Calculated properties

Calculations on alpha-AgGaO2 [R-3m] (+0.8% uniaxial strain along [0001]) with DSH yield a theoretical smallest direct gap of 3.814 eV. Experimentally, unstrained AgGaO2 (β, Pna21) has a band gap of 2.1 eV. Calculations on monoclinic NaTaI6 [C2/m] with DFT (LDA) yield a theoretical smallest direct gap of 1.010 eV. Calculations on C$_{6}$H$_{28}$N$_{6}$S$_{6}$Pb$_{2}$ [P$\bar{1}$, no. 2] with DFT-HSE06 yield a theoretical smallest direct gap of 2.833 eV. With DFT-HSE06, we obtain for CsTlF$_{2}$ [Amm2, no. 38] a theoretical smallest direct gap of 4.388 eV. With rVV10, we obtain for C$_{4}$H$_{5}$NO$_{4}$S [P$\bar{1}$, no. 2] (+2% biaxial strain in the (100) plane) a theoretical smallest direct gap of 3.541 eV. Calculations on C$_{10}$H$_{22}$MgN$_{4}$O$_{16}$P$_{4}$ [P$\bar{1}$, no. 2] (at 4 GPa) with r2SCANh yield a theoretical smallest direct gap of 5.423 eV. Calculations on K$_{3}$Tl$_{2}$AuO$_{2}$Te [P$\bar{4}$m2, no. 115] with DFT-HSE06 yield a theoretical smallest direct gap of 1.454 eV. Calculations on stannite Cu2CdGeSe4 [I-42m] (-4.5% biaxial strain in the (100) plane) with DFT-HSE06 yield a theoretical smallest direct gap of 0.855 eV, an energy relative to the unstrained cell of 20.89 meV/atom and a mean in-plane stress, positive in tension of -3.240 GPa. Experiment gives unstrained Cu2CdGeSe4 (I-42m) a band gap of 1.29 eV (300 K). With TASK, we obtain for SnHg$_{3}$S$_{4}$ [P$\bar{4}$3m, no. 215] a theoretical smallest direct gap of 1.668 eV. Calculations on FeSi-type RuGe with DFT (LDA) (remark: doubtful: the gap is so narrow that the bands may be crossed or inverted) yield a theoretical smallest direct gap of 0.248 eV. Experimentally, it has a band gap of 0.15 eV (B20 cubic, ceramic, electrical resistivity). Calculations on Ba$_{2}$LaNbO$_{6}$ [C2/m, no. 12] (-1.5% uniaxial strain along [010]) with DFT-PBEsol yield a theoretical smallest direct gap of 3.247 eV. With PBE0-1/3, we obtain for ordered Mg$_{0.25}$Hg$_{0.75}$S [R3m, no. 160] a theoretical smallest direct gap of 2.154 eV. Calculations on C$_{8}$H$_{10}$ [P2$_{1}$/c, no. 14] (at 1 GPa) with HSE06+D3 yield a theoretical smallest direct gap of 5.261 eV. With DD-RSH-CAM, we obtain for Na$_{2}$PdS$_{2}$ [Cmc2$_{1}$, no. 36] a theoretical smallest direct gap of 3.087 eV. With DFT-r2SCAN, we obtain for CsHTe [P21/m] a theoretical smallest direct gap of 2.933 eV. With HSE12s, we obtain for In$_{4}$SnSe$_{8}$ [R3m, no. 160] a theoretical smallest direct gap of 0.580 eV.